DFT results

Calculations on intermetallic TiCu₅ (F4̄3m) with r2SCAN yield a bulk modulus of 158 GPa.
Calculations on Al2 Ga1 N1 P2 (Imm2) with r2SCAN yield a bulk modulus of 109 GPa.
With PET-OMat-S (machine-learned potential), we obtain for SrNi2Mg3 (P6/mmm) a bulk modulus of 49 GPa.
Calculations on FeCo5Ni6 (Immm) with PET-OMat-S (machine-learned potential) yield a bulk modulus of 192 GPa.
With PET-MAD-S 1.6+D3(BJ) (machine-learned potential), we obtain for the strontium zinc antimonide Sr₂ZnSb₂ (Cmc2₁) a bulk modulus of 36 GPa.
With PET-OMat-S (machine-learned potential), we obtain for Pd2Cu7Al2Sn (Imm2) a bulk modulus of 128 GPa.
Calculations on the rubidium potassium bromide RbK₂Br₃ (P1) with PBEsol yield a bulk modulus of 15 GPa.
Calculations on Ga3 In3 Se1 Te5 (Cm) with PET-OMAD-S+D3(BJ) (machine-learned potential) yield a bulk modulus of 28 GPa.
With PBEsol, we obtain for intermetallic TiW₂Mn (P4/nmm) a bulk modulus of 259 GPa.
Calculations on the actinium copper oxide Ac₂Cu₂O₅ (C2/m) with MACE-MPA-0 (machine-learned potential) yield a bulk modulus of 105 GPa.
Calculations on HfTiGe2Se8 (I-4) with PET-MAD-S 1.6 (machine-learned potential) yield a bulk modulus of 82 GPa.
Calculations on LaY2Ni9 (R-3m) with MACE-MPA-0 (machine-learned potential) yield a bulk modulus of 122 GPa.
With PET-OMat-S (machine-learned potential), we obtain for ordered V₂In₀.₅Ga₀.₅C (P6̄m2) a bulk modulus of 152 GPa.
With PET-MAD-S 1.6 (machine-learned potential), we obtain for the lanthanum aluminum sulfide LaAl₃S₆ (R3) a bulk modulus of 78 GPa.
Calculations on NaSr2Pb2B3N6 (Fmmm) with HSE06 yield a bulk modulus of 79 GPa.
As measured, NiWO4 (monoclinic wolframite, P2/c) has a bulk modulus of 137 GPa (powder, high-pressure synchrotron XRD). With PET-OMat-S (machine-learned potential), we obtain for nickel(II) tungstate (C2/m) a bulk modulus of 128 GPa.
Calculations on the yttrium platinum zinc silicide Y₃PtZn₃Si₂ (P6̄2m) with PET-OMAD-S (machine-learned potential) yield a bulk modulus of 94 GPa.
With PET-OMat-S (machine-learned potential), we obtain for Al5 As3 Se3 (Pmm2) a bulk modulus of 44 GPa.
Calculations on intermetallic MgGdAg (P6̄2m) with SevenNet-0 (machine-learned potential) (remark: not the ground state) yield a bulk modulus of 53 GPa.
With PET-OMat-S+D3(BJ) (machine-learned potential), we obtain for Hg2 Mg1 S1 Se2 (P1) a bulk modulus of 50 GPa.
With r2SCAN, we obtain for Sr2RuNiSi2 (P-4m2) a bulk modulus of 39 GPa.
With MACE-MPA-0 (machine-learned potential), we obtain for intermetallic PdIn₂ (I4/mcm) a bulk modulus of 67 GPa.
Calculations on the barium strontium sulfide BaSr₂S₃ (C2/c) with PBEsol yield a bulk modulus of 50 GPa.
In experiments on ZrGeO4 (I41/a), the bulk modulus is 238 GPa. With r2SCAN, we obtain for zirconium germanate (P4/nbm) a bulk modulus of 239 GPa.
With PET-MAD-S 1.6 (machine-learned potential), we obtain for the zirconium titanium bismuth antimonide Zr₂Ti₂BiSb (I4mm) a bulk modulus of 100 GPa.
Calculations on intermetallic TaIrCo (P6₃/mmc) with HISS yield a bulk modulus of 333 GPa.
With MACE-MPA-0 (machine-learned potential), we obtain for intermetallic Zr₂TiRe₈Al (P3m1) a bulk modulus of 274 GPa.
With Stillinger-Weber (force field), we obtain for ordered Cd₀.₄Zn₀.₆Te₀.₃S₀.₁Se₀.₆ (Pm) a bulk modulus of 64 GPa.
Calculations on ordered In₀.₅Ga₀.₅Se (P1̄) with PBEsol yield a bulk modulus of 23 GPa.
Calculations on Se1 Te2 Zr3 (R32) with PBEsol yield a bulk modulus of 112 GPa.
Calculations on intermetallic Sc₂Zn₂Sn (P4/mbm) with PBEsol yield a bulk modulus of 85 GPa.
With MACE-MPA-0 (machine-learned potential), we obtain for Ba2Ca2Sn2As3P (Cm) a bulk modulus of 35 GPa.